{"formula": "HfZrCN", "sg": "P3m1", "case": "lattice parameters set to HfNbCN values", "xc": "r2SCAN", "calculated energy band gap [eV]": 0.00}
{"formula": "stannite Cu2CdGeTe4", "xc": "HSE06", "calculated energy band gap [eV]": 0.34}
{"formula": "cubic ZnS", "case": "+2% (001) biaxial strain, out-of-plane dimension fixed", "xc": "HSE06@PBE", "calculated energy band gap [eV]": 3.14, "observed": "unstrained ZnS (cubic, F-43m): band gap 3.67 eV (298 K)"}
{"formula": "beta-Sn", "case": "(001) biaxial strain, ε = +4.5%", "xc": "PBEsol", "calculated energy band gap [eV]": 0.00, "observed": "unstrained Sn (I41/amd): band gap 0 eV (a metal, no gap)"}
{"formula": "VW3", "sg": "Fm-3m", "xc": "PBEsol", "calculated energy band gap [eV]": 0.00}
{"formula": "AlB2P3", "sg": "Imm2", "xc": "HSE03", "calculated energy band gap [eV]": 0.89}
{"formula": "B1 BaO", "case": "under 1.5 GPa pressure", "xc": "HSE06@PBE", "calculated energy band gap [eV]": 3.26, "observed": "BaO (rocksalt, Fm-3m) at ambient pressure: band gap 4.0 eV"}
{"formula": "beta-NiZn", "sg": "Pm-3m", "xc": "PBE", "calculated energy band gap [eV]": 0.00}
{"formula": "HgZnS2", "sg": "R3m", "xc": "WC", "calculated energy band gap [eV]": 0.32}
{"formula": "zinc-blende BeSe", "sg": "F-43m", "case": "-1.2% uniaxial strain along [110]", "xc": "PBE", "calculated energy band gap [eV]": 2.56, "observed": "unstrained BeSe (adamantine, F-43m): band gap 4.3 eV (300 K)"}
{"formula": "half-Heusler HfNiSn", "xc": "TASK", "calculated energy band gap [eV]": 0.60, "observed": "band gap 0.22 eV (half-Heusler, approximate, undoped)"}
{"formula": "rocksalt NaH", "xc": "HSE06@PBE", "calculated energy band gap [eV]": 4.85}
{"formula": "hexagonal InGaO3", "sg": "P63/mmc", "case": "+1.6% uniaxial strain along [0001], other dimensions held", "xc": "LDA", "calculated energy band gap [eV]": 1.35, "observed": "unstrained InGaO3 (β-Ga2O3 type, C2/m): band gap 3.3 eV (approximate)"}
{"formula": "ZrTi2C3", "sg": "I4/mmm", "xc": "LDA", "calculated energy band gap [eV]": 0.00}
{"formula": "B2PSb", "sg": "R3m", "xc": "HSE06@PBE", "calculated energy band gap [eV]": 0.94}
{"formula": "AlInP2", "sg": "P-4m2", "xc": "PBEsol", "calculated energy band gap [eV]": 1.50, "observed": "Al0.5In0.5P (alloy, F-43m): smallest direct gap 2.69 eV (film, 5 K)"}
{"formula": "α-GaN", "case": "under 3 GPa pressure", "xc": "GW (G0W0@PBE)", "calculated energy band gap [eV]": 3.25, "observed": "GaN (2H, P63mc) at ambient pressure: band gap 3.39 eV (300 K)"}
{"formula": "GaAlAs2", "sg": "P3m1", "xc": "GLLB-SC", "calculated energy band gap [eV]": 1.38}
{"formula": "vacancy-ordered double perovskite Cs2SnCl6", "case": "under 4.5 GPa pressure", "xc": "LDA", "calculated energy band gap [eV]": 1.94, "observed": "Cs2SnCl6 (Fm-3m) at ambient pressure: optical gap 4.53 eV (powder, diffuse reflectance)"}
{"formula": "In2NAs", "sg": "P-4m2", "xc": "HSE06", "calculated energy band gap [eV]": 0.00}
{"formula": "Ga2S3", "sg": "R-3c", "xc": "LDA", "calculated energy band gap [eV]": 0.56, "observed": "Ga2S3 (α): optical gap 3.42 eV (77 K)"}
{"formula": "zinc-blende CdTe", "sg": "F-43m", "case": "+1% biaxial strain in the (001) plane", "xc": "LDA", "calculated energy band gap [eV]": 0.53, "observed": "unstrained CdTe (F-43m): band gap 1.45 eV (bulk)"}
{"formula": "Cs2AgInCl6 double perovskite", "case": "lattice parameters set to Cs2AgBiCl6 values", "xc": "LDA", "calculated energy band gap [eV]": 0.69}
{"formula": "Al2PSb", "sg": "P-4m2", "case": "under 1 GPa pressure", "xc": "PBE0@PBE", "calculated energy band gap [eV]": 1.81}